Computed values

Formula & Symmetry & Case & Functional & Remark & Result & measured \\
\hline
Hf3NbO8 & P4/mmm, no. 123 & - & MACE-MPA-0 (machine-learned potential) & - & elastic stiffness constant C44 51.62 GPa; Hill-averaged Poisson ratio 0.330; isotropic aggregate V_P 6.438 km s⁻¹; v_t (polycrystal) 3.247 km s⁻¹; Debye temperature Θ_D from the average sound velocity 490.0 K & - \\
PdO2 & Fm-3m & - & MACE-MPA-0 (machine-learned potential) & - & energy difference ΔE vs. the rutile-type polymorph 244.7 meV/atom & - \\
CaPdBr6 & R-3, no. 148 & - & PET-MAD-S 1.6 (machine-learned potential) & - & modulus of rigidity (Hill average) 12.32 GPa; Young's modulus E in the Hill approximation 32.14 GPa; elastic stiffness constant C11 42.61 GPa; elastic stiffness constant C12 15.10 GPa; elastic stiffness constant C13 21.39 GPa; elastic stiffness constant C33 47.83 GPa & - \\
PbHfO2S & P4/mmm, no. 123 & - & rev-vdW-DF2 & - & calculated E_g 1.45 eV & - \\
B2 AgMg & - & - & MACE-MPA-0 (machine-learned potential) & - & modulus of rigidity (Hill average) 23.39 GPa; Young's modulus E in the Hill approximation 61.82 GPa; elastic stiffness constant C11 70.64 GPa; elastic stiffness constant C12 51.25 GPa; elastic stiffness constant C44 41.58 GPa & C11 = 85.35 GPa (beta', single crystal, 200 K), C12 = 56 GPa (B2, single crystal, 298 K), C44 = 48 GPa (B2, single crystal, 298 K) \\
Bi2O2S & I4/mmm, no. 139 & - & DFT (LDA) & - & atomic volume 17.0 Å³/atom & - \\
CdSnSSe & P4/mmm, no. 123 & at 3 GPa & DFT (LDA) & - & calculated E_g 0.00 eV & - \\
NbN & Fm-3m & - & revPBE & doubtful: it includes the strain energy of another functional's geometry & total energy with respect to the WC structure type 180.9 meV/atom & - \\
Y2AlGaN4 & R3m & on the lattice of Y2ScGaN4 & DFT-HSE06 & - & calculated smallest direct gap 2.288 eV & - \\
YAg2P2 & I4/mmm, no. 139 & - & vdW-DF & - & minimum optical phonon frequency ω_min at the Γ point (imaginary modes negative) 17.10 cm^-1 & - \\
Ga4P2AsSb & R3m & - & PBEsol+D3(BJ) & - & calculated E_g 0.00 eV & - \\
In2ZrN2S2 & P-6m2 & at 4 GPa & BLYP & - & atomic volume 18.3 Å³/atom & - \\
bcc Fe & Im-3m & +1% biaxial strain in the (001) plane & PET-OMat-S (machine-learned potential) & - & energy relative to the unstrained structure 1.615 meV/atom; average in-plane stress (tensile positive) 2.213 GPa & - \\
B2 MgY & - & - & MACE-MPA-0 (machine-learned potential) & - & modulus of rigidity (Hill average) 28.00 GPa; Young's modulus E in the Hill approximation 69.06 GPa; elastic stiffness constant C11 62.91 GPa; elastic stiffness constant C12 33.29 GPa; elastic stiffness constant C44 42.83 GPa; Hill-averaged Poisson ratio 0.233 & shear modulus = 26.8 GPa (Voigt average from measured stiffnesses), C11 = 53.3 GPa, C12 = 36.4 GPa, C44 = 39 GPa \\
SrRuO3 & Pnma, no. 62 & +3% shear strain between [010] and [001] & DFT-PBEsol & - & N(E) within ~0.4 eV of E_F 0.496 states/eV per atom; near-E_F spin polarization -26.50 %; highest spin magnetic moment among all atomic sites 1.022 μ_B; energy relative to the unstrained structure 2.370 meV/atom; τ 2.110 GPa & unstrained SrRuO3 (Pnma): ordered moment = 1.4 μB (for Ru, neutron powder diffraction) \\
TiSi2O6 & C222, no. 21 & - & DFT-HSE06 & - & calculated E_g 5.80 eV & - \\
Ti3Si3N8 & P-6 & - & DFT-r2SCAN & - & hole effective mass (harmonic mean over directions) 1.765 m_e & - \\
Mg6AlSn & P-6m2 & +1.5% biaxial strain in the (11-20) plane & DFT-PBE & - & N(E) within ~0.2 eV of E_F 0.387 states/eV per atom; energy relative to the unstrained structure 2.326 meV/atom; average in-plane stress (tensile positive) 1.077 GPa & - \\
MnP-type CrP & Pnma, no. 62 & -4.5% biaxial strain in the (100) plane & PET-OMat-S (machine-learned potential) & - & atomic volume 11.5 Å³/atom & unstrained CrP (Pnma): volume = 12.47 Å³/atom (diffraction) \\
CdI2-type SiS2 & P-3m1 & - & PET-OMAD-S (machine-learned potential) & doubtful: it includes the strain energy of another functional's geometry & ΔE (vs. Ibam phase) 14.20 meV/atom & - \\
RuNiGeSi & Pm, no. 6 & - & DFT-PBE & doubtful & N(E) within ~0.2 eV of E_F 0.281 states/eV per atom & - \\
rock salt CdS & - & - & DFT (LDA) & - & ΔE_f -0.66 eV/atom & CdS (α, wurtzite, P63mc): formation enthalpy = -34.5 kcal/mol (298 K) \\
LuNbO4 & P-4m2, no. 115 & at 5 GPa & DFT-r2SCAN & - & calculated E_g 1.72 eV & - \\
Mg2Zn2S3Se & P3m1 & +2.4% biaxial strain in the (10-10) plane & HSE06@PBE & - & calculated E_g 2.70 eV & - \\